DFT results

According to r²SCAN, La3Sb (Pm-3m, no. 221) has a G-modulus of 25 GPa and a Young's modulus of 64 GPa.

According to r²SCAN, MoBeB (Pnma, no. 62) has an average volume per atom of 9 Å³/atom.

At the r2SCAN+D4 level, P2S16 (Cm) shows a formation enthalpy of 0.1 eV atom⁻¹.

According to an optimally tuned hybrid (PBE-based), RbBi2F7 (C2/m, no. 12) has a tuned short-range Fock exchange fraction α of 37.0 % and a position variance ⟨r²⟩ − ⟨r⟩² of the tuning Wannier function of 0.56 Å².

At the HSEsol level, ZrCu2P2 (P-3m1, no. 164) shows a formation enthalpy of -0.8 eV atom⁻¹.

According to r2SCAN+rVV10, Hg4O2BrF (P-1, no. 2) has a formation enthalpy of -0.7 eV atom⁻¹.

At the r²SCAN level, Mg3Au2In3 (Pn-3m, no. 224) shows an average volume per atom of 21 Å³/atom.

According to r2SCAN+rVV10, RbY2Te5 (Fmm2, no. 42) has an average volume per atom of 35 Å³/atom.

At the r2SCAN+rVV10 level, RbS (Immm, no. 71) shows a theoretical density of 2.68 g/cm^3, a formation energy with respect to competing phases of 15 meV per atom and an E_coh of 3.04 eV atom⁻¹. In the lab, RbS (phase not stated) shows a density of 2.79 g/cm³.

According to r²SCAN, lithium cuprate (Li2CuO2) (Immm, no. 71) has a formation enthalpy of -1.5 eV atom⁻¹. In experiments on Li2CuO2 (Immm), the formation enthalpy is -780.6 kJ/mol (powder, 298 K, HCl solution calorimetry at room temperature).

According to r²SCAN, LiY2B6 (Pmma) has a theoretical density of 4.20 g/cm^3, an E_coh of 5.71 eV atom⁻¹ and a DOS at EF of 0.21 per eV per atom.

According to PBE, CsKTe3 (Pmmm, no. 47) has a magnetic moment of 0.0 μ_B/atom.

According to PBEsol, URuB4 (Cmmm) has a f-electron excitation energy to the unoccupied bands in the Hubbard-I approximation of 3.2 eV.

At the PBE level, MgNiO2 (P4/mmm, no. 123) shows a largest local moment of 1.35 μB, a magnetisation μ0M of 0.00 T and an energy by which FM order is favored over the best competing order of -306 meV per magnetic atom.

According to HSE06, Li4MgAs2 (R3m, no. 160) has a calculated smallest direct band-gap energy Eg,dir of 2.30 eV.

At the HSE06 level, Rb3Na2Lu5O10 (C2/m, no. 12) shows a calculated energy band gap of 5.0 eV.